1. monoclinic CuInCl$_4$ (P2/m, #10): PBE+D3(BJ) ρ 3.860 g cm⁻³, average nearest-neighbour interatomic distance 2.530 angstrom, cell parameter a 5.791 angstrom, lattice parameter b 3.719 angstrom, lattice constant c 6.399 angstrom, conventional unit-cell parameter β 91.66 °
2. tetragonal TiTaNbCo$_9$ (P4mm, #99), +1.6% (100) biaxial strain: DFT-PBE lattice constant c 10.99 angstrom, ρ 9.844 g cm⁻³, average nearest-neighbour interatomic distance 2.544 angstrom, shortest Ta–X distance (X in the first shell) 2.557 angstrom, maximum first-shell Ta–neighbour separation r$_{max}$ 2.616 angstrom, out-of-plane strain ε$_⊥$ for the (100) orientation -1.525 %
3. SnTi5N8 (R-3m): MACE-MPA-0 (machine-learned potential) cell volume per atom 11.3 Å³/atom
4. rhombohedral GeS (R3m, #160), uniaxial [0001] strain of +1%: MACE-MPA-0 (machine-learned potential) cell volume per atom 21.1 Å³/atom; vs experiment: unstrained GeS (Pnma): volume = 20.54 Å³/atom (diffraction)
5. tetragonal ZnSn$_3$O$_4$ (P4mm, #99), under an applied pressure of 1.5 GPa: PET-OMAD-S+D3(BJ) (machine-learned potential) cell volume per atom 15.3 Å³/atom
6. Ga2TeS (Ima2): HSE06@PBE calculated direct band gap 0.473 eV
7. orthorhombic Sr$_2$HfTiO$_6$ (Amm2, #38): DFT-PBEsol lowest q = 0 optical phonon frequency ν$_{opt}$ (minus sign if imaginary) 72.34 1/cm
8. rock-salt TiC (Fm$\bar{3}$m, #225): SevenNet-0 (machine-learned potential) cell volume per atom 10.2 Å³/atom; vs experiment: volume = 10.13 Å³/atom (diffraction)
9. La3Al3N2O6 (Cm), -1.5% uniaxial strain along [010]: MACE-MPA-0 (machine-learned potential) cell volume per atom 15.3 Å³/atom
10. monoclinic SrLa$_2$HfO$_6$ (P2$_1$/c, #14), +3.6% [001]/[010] shear strain: MACE-MPA-0 (machine-learned potential) strain energy 3.078 meV atom⁻¹, shear stress 1.770 GPa
11. Mn3Ga (Pm-3n), +0.5% uniaxial strain along [111]: DFT-PBEsol cell parameter a 4.482 angstrom, ρ 8.654 g cm⁻³, average nearest-neighbour interatomic distance 2.307 angstrom, shortest Ga–X distance (X in the first shell) 2.504 angstrom, maximum first-shell Ga–neighbour separation r$_{max}$ 2.507 angstrom, mean transverse normal strain -0.178 %; vs experiment: unstrained Mn3Ga (tetragonal, I4/mmm): density = 7184 kg/m³, or 7.184 g/cm³ (300 K, from X-ray cell)
12. rhombohedral LaYAl$_2$O$_6$ (R32, #155), (0001) plane strained biaxially by +2.4%, remaining dimensions unchanged: PET-OMat-S (machine-learned potential) strain energy 17.63 meV atom⁻¹, mean in-plane stress σ$_∥$ (positive = tensile) 10.36 GPa
13. BaB6 (Pm-3m): PBE+D3(BJ) cell volume per atom 11.0 Å³/atom; vs experiment: volume = 11.11 Å³/atom (diffraction)
14. Ni2NH (P-4m2), at 4 GPa: DFT-PBEsol dilatation ΔV/V -2.023 %
15. orthorhombic Sr$_4$HfMn$_3$O$_{12}$ (Cmmm, #65): PBE+U cell parameter a 7.833 angstrom, lattice parameter b 15.65 angstrom, lattice constant c 4.016 angstrom
16. tetragonal AgIn$_2$Sn$_2$ (I4/mmm, #139), uniaxial [110] strain of +1%: DFT (LDA) D(E) averaged from about 0.2 eV below to about 0.2 eV above E$_F$ 0.398 states/eV per atom